Simulation summary

When KLaIn2Cl6 [R3] is calculated with DFT (PBEsol), the bulk modulus is 13 GPa.

We ran hybrid DFT (HSE06) on NbMoW4CN5 [Pm] and found that its energy of formation is -0.33 eV per atom.

When SrRuO3 [P6_3mc, no. 186] (under 10 GPa) is calculated with hybrid DFT (HSE06), the calculated band gap is 0.00 eV. Measurements on SrRuO3 (Pnma) at ambient pressure find a band gap of 0 eV (a metal, no gap).

We ran DFT (LDA) on NiAg8In5 [Amm2, no. 38] (under 20 GPa) and found that its density of states within about 0.4 eV of the Fermi level is 0.300 states/eV per atom.

We ran mTASK on Co3Ni [P-6m2, no. 187] (under 8 GPa) and found that its net moment is 1.56 μB per atom.

When CuMoSe3Te [Pm, no. 6] is calculated with rev-vdW-DF2, the density of states within about 0.2 eV of the Fermi level is 0.628 states/eV per atom.

We ran HSE12s+SOC on Ta3W [Immm] (+1.8% shear strain between [100] and [010]) and found that its density of states within about 0.2 eV of the Fermi level is 0.785 states/eV per atom, its mean Fermi velocity is 5.231 10⁵ m/s, its energy relative to the unstrained cell is 1.155 meV/atom and its shear stress is 1.245 GPa.

When NbRuCoTi [F-43m, no. 216] is calculated with DFT (r2SCAN) (remark: not the ground state), the density of states within about 0.2 eV of the Fermi level is 0.496 states/eV per atom, the mean Fermi velocity is 3.645 10⁵ m/s, the spin polarisation near the Fermi level is 35.71 %, the shear modulus (Hill average) is 78.83 GPa, the Young's modulus (Hill average) is 209.9 GPa and the elastic constant C11 is 300.0 GPa.